r2SCAN+rVV10 predicts that HNbO4V (Cc) has a max. atomic moment of 1.90 μ_B, a saturation magnetic polarisation J_s of 0.50 T and an energy of the lowest non-ferromagnetic order relative to the ferromagnetic state of 14 meV per magnetic atom. PBE gives CrF6KV (F-43m) a max. atomic moment of 2.23 μ_B, a saturation magnetic polarisation J_s of 0.00 T and an energy of the lowest non-ferromagnetic order relative to the ferromagnetic state of -89 meV per magnetic atom. HSE06 predicts that LiAgCrF6 (P312) has a max. atomic moment of 1.63 μ_B, a saturation magnetic polarisation J_s of 0.00 T and an energy of the lowest non-ferromagnetic order relative to the ferromagnetic state of -8 meV per magnetic atom. r2SCAN+U predicts that Fe2O4Sr (R32) has a max. atomic moment of 3.62 μ_B, a saturation magnetic polarisation J_s of 0.00 T and an energy of the lowest non-ferromagnetic order relative to the ferromagnetic state of -357 meV per magnetic atom. r2SCAN+U predicts that KMnBr3 (Pnma) (remark: the magnetic order is undecided) has a max. atomic moment of 4.52 μ_B, a saturation magnetic polarisation J_s of 0.00 T and an energy of the lowest non-ferromagnetic order relative to the ferromagnetic state of 0.0 meV per magnetic atom. r²SCAN gives Cl7CrLiMo (P2/c) a max. atomic moment of 2.68 μ_B, a saturation magnetic polarisation J_s of 0.13 T and an energy of the lowest non-ferromagnetic order relative to the ferromagnetic state of -93 meV per magnetic atom. r²SCAN predicts that PbFeO3 (R3) has a max. atomic moment of 3.78 μ_B, a saturation magnetic polarisation J_s of 0.00 T and an energy of the lowest non-ferromagnetic order relative to the ferromagnetic state of -255 meV per magnetic atom. In the lab, PbFeO3 (charge-ordered orthorhombic perovskite superstructure, Cmcm) shows an ordered moment of 3.8 μB (for Fe, 2 K, neutron powder diffraction). r²SCAN gives Ti4Fe3Co5 (P-6m2) a max. atomic moment of 2.46 μ_B, a saturation magnetic polarisation J_s of 0.75 T and a spin polarization ratio at the Fermi energy (absolute value) of 35 %. PBE predicts that stannite-type CoCu2S4Sn has a max. atomic moment of 1.95 μ_B, a saturation magnetic polarisation J_s of 0.00 T, a spin polarization ratio at the Fermi energy (absolute value) of 0.0 % and an energy of the lowest non-ferromagnetic order relative to the ferromagnetic state of -49 meV per magnetic atom. r²SCAN gives Na3FeP2 (Ibam) a max. atomic moment of 3.12 μ_B, a saturation magnetic polarisation J_s of 0.00 T and an energy of the lowest non-ferromagnetic order relative to the ferromagnetic state of -337.4 meV per magnetic atom. r²SCAN gives EuMg2Pd (Cmcm) a max. atomic moment of 6.84 μ_B, a saturation magnetic polarisation J_s of 0.00 T, a spin polarization ratio at the Fermi energy (absolute value) of 0.0 % and an energy of the lowest non-ferromagnetic order relative to the ferromagnetic state of -12 meV per magnetic atom. r²SCAN predicts that F2Fe2ORa2Se2 (I4/mmm) has a max. atomic moment of 3.30 μ_B, a saturation magnetic polarisation J_s of 0.00 T and an energy of the lowest non-ferromagnetic order relative to the ferromagnetic state of -35 meV per magnetic atom.